First-principles data

CoNi₃Si₈ (space group No. 221), As dopant on a Si site, 12.5% As; PBEsol; average DOS within approximately ±0.4 eV of the Fermi level 0.280 states/eV per atom
MoSeTe (space group No. 156), Nb dopant on a Mo site (site 2 of 4), 25% Nb; rev-vdW-DF2; a 3.457 Å; lattice constant c 26.78 Å; doped-site bond distance d_avg, averaged over the 6 nearest neighbours 2.607 Å; relative variation of the volume per atom 1.308 %
Si₂GeN₄ (space group No. 11), neutral vacancy on the Si sublattice (site 2 of 2), 28-atom cell; r2SCAN; average outward breathing displacement of the defect's nearest neighbours 0.092 Å; max. displacement of host atoms 0.284 Å
Al₆As₂PSb₃ (space group No. 157); PET-MAD-S 1.6 (machine-learned potential); VRH shear modulus G 32.52 GPa; VRH Young's modulus 82.71 GPa; highest Gamma-point phonon wavenumber of the calculated cell 392.5 cm⁻¹; mixing energy relative to Al₂AsSb and Al₂PSb in the P3m1 structure -1.245 meV/atom
Fe₃Al (space group No. 225); PBE; total magnetic moment per atom 1.49 μB/atom [experiment: saturation moment per atom 1.3 μB]
Hf₃Rh₃SiGe₂ (space group No. 174); MACE-MPA-0 (machine-learned potential); Debye characteristic temperature from elastic data 341.5 K
PAsO₄ (space group No. 62); HSE06@PBE; computed E_gap 6.49 eV
corundum-type Ga₂O₃, neutral Li interstitial, 40-atom cell; PBEsol; max. displacement of host atoms 0.281 Å
AgCu₂AuSn₂(100) (space group No. 107), 8.4 Å film; PBE; WF 4.33 eV
CdI2-type HfSe₂; PET-OMAD-S+D3(BJ) (machine-learned potential); formation energy -1.30 eV per atom
InGa₂Al₂P₅(100) (space group No. 44), 3.9 Å film; PBEsol; valence band maximum below the vacuum level 5.47 eV
Y₂Ga₃Al₃N₈ (space group No. 6); PBEsol; volume per atom 12.5 Å³ per atom
3R-AgInO₂(11-20), 8.2 Å film; HSEsol; computed lowest direct bandgap 1.656 eV [experiment: bulk AgInO2 (3-layer polytype, R-3m): smallest direct gap 3.0 eV (powder, diffuse reflectance)]
TaMo₄(0001) (space group No. 166), 4.6 Å film; PBEsol; average DOS within approximately ±0.2 eV of the Fermi level 1.171 states/eV per atom
Pb₂CdS₂Se (space group No. 164), neutral vacancy on the Se sublattice, 24-atom cell, from the pure elements; MACE-MPA-0 (machine-learned potential); energy of formation 1.79 eV
In₃P₂Sb (space group No. 156), Se dopant on a Sb site, 1 in 4; PBE; a 4.364 Å; lattice constant c 10.73 Å; doped-site bond distance d_avg, averaged over the 4 nearest neighbours 2.789 Å; relative variation of the volume per atom -0.439 %
anatase TiO2 (space group I41/amd), (110) surface, 5.4 Å film; WC; electron affinity χ 4.44 eV [experiment: TiO2 (anatase, I41/amd): electron affinity 3.9 eV]
SnSiO4 (space group Pmmm); r2SCAN (remark: doubtful: it includes the strain energy of another functional's geometry); formation energy -2.15 eV per atom
In₂GaSeS₃ (space group No. 156), nanosheet, 2 layers; r²SCAN+D3(BJ) (remark: doubtful); WF 3.80 eV
HfZrO₄ (space group No. 7); PBE0@PBE; computed E_gap 6.46 eV
CaGeSi(11-20) (space group No. 160), 5.9 Å film; PBE; average DOS within approximately ±0.2 eV of the Fermi level 0.757 states/eV per atom
spinel Ni₂GeO₄, Sb dopant on a Ge site, 1 in 4; PBEsol (remark: doubtful); energy of substitution 1.83 eV
Ba₂HFCl₂ (space group No. 115); PBE+D3(BJ) (remark: doubtful: it includes the strain energy of another functional's geometry); mixing energy relative to BaFCl and BaHCl in the P4/nmm structure 0.626 meV/atom
Cu2O (space group Pn-3m), (111) surface, 9.8 Å film; r2SCAN; surface formation energy 0.98 J m⁻²